Simulation summary

compound	symmetry	case	measured	method	remark	calculated bandgap energy [eV]
Ba2Cu2CoO2S2	I4/mmm	-	-	HSE06	-	0.00
CsRhS2	Immm	-	-	PBEsol+DMFT	-	0.22
LaLuP2	P4/mmm	-	-	PBEsol	-	0.00
γ-TeO2	-	-	TeO2 (P43212): band gap = 3.69 eV (powder, 295 K, diffuse reflectance)	r2SCAN	-	3.49
half-Heusler TiCoSb	-	-0.75% biaxial strain in the (001) plane	-	GW (G₀W₀@PBE)	-	1.44
RbTaSe2	P-6m2	-	-	PBE0-1/3	-	1.90
KAgZrF6	P312	at 20 GPa	-	HSE06	-	4.29
ordered Cd0.4Zn0.6S0.4Te0.6	R3m	-	-	PBEsol	doubtful: the gap is so narrow that the bands may be crossed or inverted	0.04
AgGaSe2	P-4m2	-	AgGaSe2 (I-42d): band gap = 1.79 eV (single crystal, 80 K, optical absorption edge)	HSE06	-	0.94
CsClF6	R-3	-0.8% biaxial strain in the (0001) plane	-	r²SCAN+D3(BJ)-ATM	-	3.69
MoIr2Cu	I4/mmm	-	-	optB86b-vdW	-	0.00
TaSiBi	P4/nmm	-	-	LDA	-	0.00
Sc3CoIn2	P4/mmm	-2.4% biaxial strain in the (110) plane	-	LDA	-	0.00
HfRhPdCu	Pmmm	-	-	PBEsol	-	0.00
NaIn2Cl3	C2/m	-	-	HSE06	-	2.11
SnTaSbO6	C2	-	-	HSEsol	-	1.96
beta-cristobalite SiO2	I-42d	-	SiO2 (α-quartz, P3121): band gap = 8.9 eV	sX-LDA	-	7.39
dehydroxylated pyrophyllite (Al2Si4O11)	P-1	-	-	DD-r²SCANH	-	8.81
CaS2	Immm	-	-	LDA	-	0.00
CoMn3B2	Fmm2	on the lattice of PdMn3B2	-	HSE06	-	0.00
Ba2AuAs	R3m	-	-	HSE06	-	1.14
W2MnSe4Te2	P3m1	-	-	HSE12	not the ground state	0.00
Ag4In	I4/m	-	-	HSE06	-	0.00
Co2Ga3	P-3m1	-	-	HISS	-	0.00